Computed values

TlSr$_2$TaO$_6$ (C2/m) by r²SCANh → calculated smallest direct gap 3.87 eV, crystal density 7.84 g cm⁻³, energy above the lowest-energy combination of other phases 10 meV/atom
TlFe$_4$Te$_5$ (C2/m) by DFT (r2SCAN) → calculated smallest direct gap 0.69 eV
TmBi$_2$O$_4$I (P4/mmm) by hybrid DFT (HSE06) (remark: 4f levels left out) → calculated smallest direct gap 2.85 eV
Li$_4$CoMn$_2$N$_3$ (C2) by hybrid DFT (HSE06) → calculated smallest direct gap 1.55 eV
LiInSi2Se6 (Cc) by r²SCAN+rVV10 → calculated smallest direct gap 2.49 eV
Rb$_4$MnSe$_3$ (Cc) by DFT (r2SCAN) → calculated smallest direct gap 1.65 eV
BaCdTe$_2$ (I4/mcm) by hybrid DFT (HSE06) → calculated smallest direct gap 1.97 eV, crystal density 6.24 g cm⁻³, energy above the lowest-energy combination of other phases 68 meV/atom
LiBeN (P-6m2) by hybrid DFT (HSE06) → calculated smallest direct gap 2.83 eV
ZnMn$_4$S$_5$ (R3m) by r²SCAN+rVV10 → calculated smallest direct gap 2.35 eV
Sr$_2$GaO$_3$Cl (P4/nmm), no spin by r²SCAN+U → calculated smallest direct gap 3.75 eV
barium fluorosilicate (BaSiF$_6$) (R-3m) by hybrid DFT (HSE06) → calculated smallest direct gap 10.17 eV
Na$_3$YO$_3$ (Pm-3m) by hybrid DFT (HSE06) → calculated smallest direct gap 3.19 eV
NaRh$_2$OsO$_6$ (C2/m) by DFT (r2SCAN) → calculated smallest direct gap 0.96 eV
NaScS$_2$ (R-3m) by hybrid DFT (HSE06) → calculated smallest direct gap 3.68 eV
RbLiLu$_2$O$_4$ (R3m) by r²SCANh → calculated smallest direct gap 4.66 eV, crystal density 7.32 g cm⁻³, energy above the lowest-energy combination of other phases 47 meV/atom
SrZnHf$_2$O$_6$ (R3) by hybrid DFT (HSE06) → calculated smallest direct gap 5.35 eV
BeV$_2$O$_6$ (P-1) by hybrid DFT (HSE06) → calculated smallest direct gap 4.27 eV
barium manganese arsenide (BaMn$_2$As$_2$) (I4/mmm) by hybrid DFT (HSE06) → calculated smallest direct gap 1.39 eV, crystal density 5.46 g cm⁻³
LiNi$_2$O$_2$F (P4/nmm) by r²SCAN+U → calculated smallest direct gap 3.73 eV
CaMg$_2$FeH$_8$ (P-3m1) by hybrid DFT (HSE06) → calculated smallest direct gap 4.18 eV
SrY$_2$TiO$_6$ (P2$_1$) by r²SCANh → calculated smallest direct gap 4.75 eV, crystal density 5.25 g cm⁻³
cesium chlorate (CsClO$_3$) (R3m) by r²SCAN0 → calculated smallest direct gap 8.23 eV, crystal density 3.71 g cm⁻³, energy above the lowest-energy combination of other phases 152 meV/atom [observed: density = 3.626 g/cm³ (293 K)]
BeMnO$_3$ (R-3c) by DFT (PBE) → calculated smallest direct gap 1.13 eV
SrScO$_2$F (Cmcm) by r²SCAN+rVV10 → calculated smallest direct gap 4.13 eV
KMnCl3 (Imma) by hybrid DFT (HSE06) → calculated smallest direct gap 5.63 eV
BaEuSi$_2$O$_6$ (P2$_1$) by hybrid DFT (HSE06) → calculated smallest direct gap 2.60 eV
Cu2ZrCl6 (C2/m) by hybrid DFT (HSE06) → calculated smallest direct gap 3.33 eV
Cs$_2$FeAuF$_6$ (I4/mmm) by r²SCAN+U → calculated smallest direct gap 2.18 eV
CoBO$_3$ (R-3c) by hybrid DFT (HSE06) → calculated smallest direct gap 3.34 eV
Mn$_3$MoN$_4$ (P-43m) by DFT (r2SCAN) → calculated smallest direct gap 0.58 eV
Cu2(OH)3Cl (P21/m) by hybrid DFT (HSE06) → calculated smallest direct gap 3.78 eV
cubic perovskite barium zirconate by hybrid DFT (HSE06) → calculated smallest direct gap 4.98 eV, crystal density 6.23 g cm⁻³, energy above the lowest-energy combination of other phases -48 meV/atom [observed: smallest direct gap = 4.86 eV (cubic perovskite, UV-visible transmittance), density = 6.26 g/cm³ (cubic, theoretical density)]